{"compound": "tetragonal Cs₄Mn₃Cl₁₀", "space_group": "I4/mmm", "method": "r2SCAN+U+rVV10", "formation energy [eV/atom]": -2.0}
{"compound": "Co2TiSi", "space_group": "Fm-3m", "method": "r²SCAN", "formation energy [eV/atom]": -0.7, "experiment": "formation enthalpy -245 kJ/mol (give or take 0.018, at 298 K, by direct synthesis calorimetry)"}
{"compound": "tetragonal Sr₂GaSbO₆", "space_group": "I4/m", "method": "HSEsol", "formation energy [eV/atom]": -2.4}
{"compound": "monoclinic YAgW₂O₈", "space_group": "C2/m", "method": "r2SCAN+rVV10", "formation energy [eV/atom]": -2.5}
{"compound": "orthorhombic ZrNiSi₂", "space_group": "Cmcm", "method": "GGA-PBEsol", "formation energy [eV/atom]": -0.8}
{"compound": "1T-platinum ditelluride", "method": "optB88-vdW", "formation energy [eV/atom]": -0.4, "experiment": "formation enthalpy -81 kJ/mol, or -0.28 eV/atom (powder, 298.15 K, calorimetry)"}
{"compound": "rhombohedral La₃NdO₆", "space_group": "R-3", "method": "HSE", "formation energy [eV/atom]": -3.5}
{"compound": "Fe3CoAl", "space_group": "Cm", "method": "r²SCAN", "formation energy [eV/atom]": -0.2}